Computed values

Ag5Mg5SrBa (Pmmm) by r²SCAN -> crystal density 5.097 g/cm3, average nearest-neighbour interatomic distance 2.961 Å, a-axis lattice constant 4.647 Å, lattice parameter b 6.032 Å, c-axis lattice parameter 10.29 Å, mean bond length at the Sr site for 18-fold coordination 3.678 Å
SnRh3 (Pm-3m) by rMS-RPBEl -> density of states within about 0.4 eV of the Fermi energy 0.998 states/eV per atom
ordered Ba1.5Sr1.5TaN3 (Pm) by SG4 -> effective mass of electrons 0.80 mₑ
Ag3AuS2 (Ibam) by r²SCAN+D3(BJ)-ATM (remark: doubtful: it relaxed to a cell whose proportions differ from the given one's by over 8%) -> V/N 19.2 A^3/atom [expt.: Ag3AuS2 (P4132): volume = 19.13 Å³/atom (diffraction)]